When CuSnO2 (I4mm) is calculated with LAK (remark: doubtful: it includes the strain energy of another functional's geometry), the E_form is -1.12 eV/atom.

When monoclinic SiO2 (silicon(IV) oxide) (C2, monoclinic) (-3% uniaxial strain parallel to [010]) is calculated with PBEsol (remark: doubtful), the direction-averaged hole mass mh (harmonic mean) is 4.534 mₑ.

We ran r2SCAN+rVV10 on B2 AuCd (Pm-3m) and found that its atomic volume is 18.7 Å3/atom. Measurements on AuCd (Pm-3m) find a volume of 18.30 Å³/atom (diffraction).

When trigonal NiCuSnBi (P3m1, trigonal) is calculated with PBE, the mass density is 9.479 g/cm³, the average nearest-neighbor distance is 2.607 Å, the unit-cell edge length a is 4.185 Å, the c-axis lattice parameter is 5.197 Å and the average of the 8 shortest interatomic distances from the Ni site is 2.672 Å.

When AgAu4In (P-6m2) is calculated with MACE-MPA-0 (machine-learned potential), the E_form is -0.06 eV/atom.

When tetragonal Cd4Sn3Pb (I-42m, tetragonal) is calculated with PBEsol (remark: without LO-TO splitting), the highest optical phonon frequency at Γ is 153 1/cm.

When orthorhombic Gd3Ni6Si4P2 (Immm, orthorhombic) is calculated with PBE+U, the largest atomic spin magnetic moment is 6.910 μB.

We ran PBE on zinc-blende gallium mononitride (+3% equibiaxial strain in (110)) and found that its CBM effective mass is 0.13 mₑ. Measurements on unstrained GaN (zincblende, F-43m) find an electron mass of 0.15 m_e (band edge).

When rhombohedral Hf2Ta3V2C7 (R3m, rhombohedral) (+1.2% equibiaxial strain in (0001)) is calculated with PBEsol, the unit-cell edge length a is 3.166 Å, the c-axis lattice parameter is 52.44 Å, the mass density is 11.88 g/cm³, the average nearest-neighbor distance is 2.193 Å, the minimum distance from Hf to its nearest neighbors is 2.244 Å and the first-shell Hf bond distance (max.) is 2.302 Å.

We ran B3LYP on hexagonal W3MoS8 (P-6m2, hexagonal) (+1.2% uniaxial strain parallel to [0001]) and found that its computed min. direct gap is 2.511 eV. Experimentally, Mo0.25W0.75S2 (alloy, P63/mmc) has an optical gap of 1.9 eV (1 layer, reflectance contrast at room temperature).

We ran GFN1-xTB (tight binding) on rhombohedral Sn3GeSi (R3m, rhombohedral) (remark: without LO-TO splitting) and found that its highest optical phonon frequency at Γ is 375 1/cm.

When a sheet of Hf2MoS6 is calculated with PBEsol, the average DOS within approximately ±0.2 eV of the Fermi level is 0.575 states/eV per atom.

When hexagonal Ni3Fe (P-6m2, hexagonal) is calculated with PBE, the atomic volume is 11.1 Å3/atom. Experiment gives Ni3Fe (Pm-3m) a volume of 11.14 Å³/atom (diffraction).

When B2 AuZn (+2% equibiaxial strain in (001)) is calculated with AM05, the average DOS within approximately ±0.2 eV of the Fermi level is 0.230 states/eV per atom, the mean Fermi velocity ⟨vF⟩ is 14.87 10⁵ m/s and the average of the two in-plane principal stresses (tension taken as positive) is 1.238 GPa.

When monoclinic Hf2Ti2NbN5 (Cm, monoclinic) is calculated with PBEsol, the average DOS within approximately ±0.2 eV of the Fermi level is 0.312 states/eV per atom.

When orthorhombic TbMn2GaAl2 (Cmcm, orthorhombic) is calculated with PBE, the unit-cell edge length a is 9.507 Å, the unit cell dimension b is 7.971 Å and the c-axis lattice parameter is 5.489 Å.

We ran PBE+D3(BJ) on monoclinic ReWS4 (Pm, monoclinic) and found that its unit-cell edge length a is 5.454 Å, its unit cell dimension b is 3.129 Å, its c-axis lattice parameter is 6.296 Å, its mass density is 8.041 g/cm³, its average nearest-neighbor distance is 2.391 Å and its conventional unit cell angle β is 106.7 deg.

When orthorhombic CaSi2 (calcium disilicide) (Pnma, orthorhombic) is calculated with PET-MAD-S 1.6 (machine-learned potential), the atomic volume is 22.7 Å3/atom. Experimentally, CaSi2 (P-3m1) has a volume of 22.25 Å³/atom (diffraction).

We ran PBEsol+U on tetragonal Sr2TiMoO6 (I4/m, tetragonal) and found that its net magnetization is 0.20 Bohr magnetons per atom.

When GeSc2Se2Te2 (I-4m2) (-1.6% biaxial strain in the (001) plane) is calculated with r2SCAN (remark: doubtful: the gap is so narrow that the bands may be crossed or inverted), the computed min. direct gap is 0.395 eV.

We ran PBEsol on orthorhombic Ag7In5 (Imm2, orthorhombic) (+1.6% uniaxial strain parallel to [100]) (remark: doubtful) and found that its strain energy is 0.973 meV per atom.

We ran GFN1-xTB (tight binding) on WMo3S8 (Imm2) (-3% uniaxial strain along [001]) (remark: doubtful: it relaxed to a cell whose proportions differ from the given one's by over 8%) and found that its computed min. direct gap is 1.373 eV.

We ran PBEsol on trigonal ScInAlN3 (P3m1, trigonal) and found that its atomic volume is 10.7 Å3/atom.

When orthorhombic NbTi3Si4 (Pmmm, orthorhombic) is calculated with PET-OMat-S (machine-learned potential), the E_form is -0.49 eV/atom.

When LiYCu4 (F-43m) (-2.25% uniaxial strain along [110]) is calculated with LDA, the computed band gap is 0.00 eV.

When orthorhombic HfGeO4 (hafnium germanate) (Cmmm, orthorhombic) is calculated with PET-OMAD-S (machine-learned potential), the atomic volume is 10.9 Å3/atom. Experiment gives HfGeO4 (I41/a) a volume of 10.34 Å³/atom (diffraction).

We ran PET-OMAD-S (machine-learned potential) on trigonal Hf3Nb3C4 (P3m1, trigonal) and found that its E_form is -0.60 eV/atom.

When a freestanding sheet of WSSe (biaxially strained in plane by +2%) is calculated with PBE (remark: doubtful), the conduction band minimum below the vacuum level is 4.40 eV.

When a sheet of SnS is calculated with r2SCAN (remark: doubtful: it relaxed to a cell whose proportions differ from the given one's by over 8%), the conduction band minimum below the vacuum level is 3.10 eV.

We ran r2SCAN on trigonal InGa3P4 (P3m1, trigonal) and found that its mass density is 4.310 g/cm³, its average nearest-neighbor distance is 2.384 Å, its unit-cell edge length a is 3.919 Å, its c-axis lattice parameter is 12.97 Å and its average of the 4 shortest interatomic distances from the P site is 2.412 Å.

We ran PET-OMat-S (machine-learned potential) on Ru2Co5Ni (P4/mmm) and found that its G_Hill is 108.3 GPa, its Young's modulus E in the Hill approximation is 269.8 GPa, its C11 is 343.4 GPa, its C12 is 65.18 GPa, its C13 is 136.7 GPa and its C33 is 230.3 GPa.

We ran RPBE on rock-salt CsCl (Fm-3m) (remark: without LO-TO splitting) and found that its highest optical phonon frequency at Γ is 70 1/cm. Measurements on CsCl (Pm-3m) find a highest zone-centre phonon of 101 cm⁻¹ (film, far-infrared transmission).